First-principles data

Task: estimate the DFT-r2SCAN result for Sr2GaN in Pnma.
Answer: G 29 GPa and modulus of elasticity 70 GPa

Task: estimate the DFT-r2SCAN result for BaCaSn (100) in #62.
Answer: E_surf 0.57 J m⁻²

Q: What does DFT-r2SCAN give for La3Pd2Sn3 (001) in #63?
A: The E_surf is 0.77 J m⁻².

Task: estimate the r²SCAN+rVV10 result for CaIrSn in #129.
Answer: average volume per atom 22.8 Å3/atom

Q: What does DFT-r2SCAN give for the (10-13) surface of GdZrB4 in P6/mmm?
A: The E_surf is 2.50 J m⁻².

Task: estimate the Boltzmann equation in r²SCAN result for Zn3Al2S6 in #5 (temperature: 300).
Answer: orientation-averaged phonon thermal conductivity at 300 K from r²SCAN Boltzmann transport calculations 10.80 W/(m·K), lowest directional κ_L at 300 K (r2SCAN) 9.90 W/(m·K), ratio of κ_L in the most conductive direction to that in the least conductive at 300 K (Boltzmann transport, r²SCAN) 1.21, mean relative spectral width of the phonon modes at 300 K from Boltzmann transport theory at the r²SCAN level 1.23 % and relative coherence contribution to the lattice thermal conductivity at 300 K (BTE, r2SCAN) 0.99 %

Task: estimate the DFT-r2SCAN result for SrPdIn2 in Cmcm.
Answer: r2SCAN square-wire resistivity ρ (w = 8 nm, T = 300 K, any SOC correction included) 31.7 uOhm cm, Drude relaxation time at 300 K 11.9 fs, Ziman resistivity ρ_e-ph at T = 77 K (r²SCAN plus SOC correction, if any) 4.50 uOhm cm, r2SCAN plasma frequency 4.38 eV, phonon-limited TCR at 300 K (r2SCAN, including any SOC correction) 0.344 % per K and maximum-to-minimum directional resistivity ratio from r2SCAN with any spin-orbit coupling correction 1.73

Q: What does r²SCAN+U give for NaV3O7 in #31?
A: The average volume per atom is 12.5 Å3/atom.

Task: estimate the r²SCAN+U result for the (310) surface of Nd4Cu2O7 in C2/m.
Answer: E_surf 0.94 J m⁻²

Task: estimate the r²SCAN+rVV10 result for Cd2P2O7 in #2.
Answer: theoretical density 5.06 g/cc, formation energy ΔE_cp relative to the most competing phases -38 meV atom⁻¹ and cohesive energy per atom 4.87 eV per atom
When it is measured, the density is 4.97 g/cm³.

Task: estimate the DFT-r2SCAN result for the (101) surface of Ba4Hf3TiO12 in P4/mmm.
Answer: E_surf 1.27 J m⁻²

Q: What does DFT-r2SCAN give for Ba4InNbO8 (010) in #65?
A: The E_surf is 0.58 J m⁻².

Task: estimate the G0W0 from r²SCAN, with spin-orbit coupling where it matters, at 300 K result for Mg2HgSe3 in #44.
Answer: valence-band density of states mass from G₀W₀ 1.20 m_e

Q: What does DFT-r2SCAN give for NaCaSiO3(OH) in #4?
A: The average volume per atom is 11.6 Å3/atom.
Measurements on it find a volume of 11.62 Å³/atom (diffraction).

Task: estimate the DFT-r2SCAN result for Zn2GeSiAs4 in I-4.
Answer: theoretical density 5.01 g/cc, formation energy ΔE_cp relative to the most competing phases 0 meV atom⁻¹ and cohesive energy per atom 3.13 eV per atom

Task: estimate the DFT-r2SCAN result for ErCr4Al8 in #139.
Answer: average volume per atom 16.1 Å3/atom

Task: estimate the DFT-r2SCAN result for the (101) surface of Nb8Fe in Fmmm (no spin).
Answer: E_surf 2.52 J m⁻²

Task: estimate the DFT-r2SCAN result for YPd2Al in P63/mmc.
Answer: theoretical density 7.30 g/cc, formation energy ΔE_cp relative to the most competing phases -9 meV atom⁻¹, cohesive energy per atom 4.94 eV per atom and density of states at the Fermi level 0.54 per eV per atom

Task: estimate the Boltzmann equation in r²SCAN+rVV10 result for ScTeS in #63 (remark: without scattering by electrons; metallic, and in good metals electrons carry most of the heat; the lattice part leaves out scattering by electrons, so may be too high).
Answer: electronic thermal conductivity at 300 K from the Wiedemann–Franz law (r2SCAN) 20.00 W/(m·K), κ_lat anisotropy (most conductive over least conductive direction) at T = 300 K in r2SCAN with a dispersion correction 4.19, vdW-corrected r2SCAN phonon thermal conductivity κ_ph in the direction of poorest heat conduction at 300 K 2.60 W/(m·K) and orientation-averaged phonon thermal conductivity at 300 K from r²SCAN Boltzmann transport calculations 7.17 W/(m·K)

Q: What does DFT-r2SCAN give for Cu7Zn9 in #221?
A: The G is 36 GPa and the modulus of elasticity is 100 GPa.

Task: estimate the r²SCAN with independent particles and HSE06's gap, where absorption reaches 1 per μm result for BaCd2P2 in #164.
Answer: optical absorption edge taken at α = 1 μm⁻¹ 1.55 eV

Q: What does DFT-r2SCAN give for BaMg2F6 (101) in #123?
A: The ionization potential is 8.62 eV.

Q: What does DFT-r2SCAN give for BaTiOF4 in #57?
A: The G is 28 GPa and the modulus of elasticity is 74 GPa.

Task: estimate the DFT-r2SCAN result for Sm2Cu2Cd in #127.
Answer: r2SCAN square-wire resistivity ρ (w = 8 nm, T = 300 K, any SOC correction included) 56.1 uOhm cm, Drude relaxation time at 300 K 5.91 fs, Ziman resistivity ρ_e-ph at T = 77 K (r²SCAN plus SOC correction, if any) 10.71 uOhm cm, r2SCAN plasma frequency 4.05 eV, phonon-limited TCR at 300 K (r2SCAN, including any SOC correction) 0.343 % per K and maximum-to-minimum directional resistivity ratio from r2SCAN with any spin-orbit coupling correction 1.07

Task: estimate the DFT-r2SCAN result for AgPtO2 (100) in #10 (remark: may be polar).
Answer: E_surf 0.95 J m⁻²

Task: estimate the DFT-r2SCAN result for Ru3GaGe2 in #164.
Answer: G 77 GPa and modulus of elasticity 207 GPa

Task: estimate the DFT-r2SCAN result for Mg8Ru in #12.
Answer: formation energy from the elements 0.04 eV per atom

Q: What does Boltzmann equation in the hybrid HSE06 give for MgZn3Te4 in #121?
A: The relative coherence contribution to the lattice thermal conductivity at 300 K (BTE, HSE06) is 1.00 %, the κ_L anisotropy (max/min) at 300 K from the HSE06 phonon BTE is 1.05, the HSE06 lattice thermal conductivity along the least conductive direction at 300 K is 12.2 W/(m·K), the phonon ⟨Γ/ω⟩ at 300 K (HSE06, BTE) is 1.00 % and the orientationally averaged κ_ph at T = 300 K from the BTE with HSE06 force constants is 12.62 W/(m·K).

Q: What does r²SCAN+rVV10 give for TlSrCl3 in #62?
A: The formation energy from the elements is -2.20 eV per atom.

Q: What does DFT-r2SCAN give for Ag3Al in #194?
A: The G is 25 GPa and the modulus of elasticity is 71 GPa.

Task: estimate the r²SCAN+rVV10 result for Y2Sn3Sb in #38.
Answer: bulk modulus B 66 GPa

Task: estimate the r²SCAN+rVV10 result for SbAsTe3 in #11.
Answer: bulk modulus B 29 GPa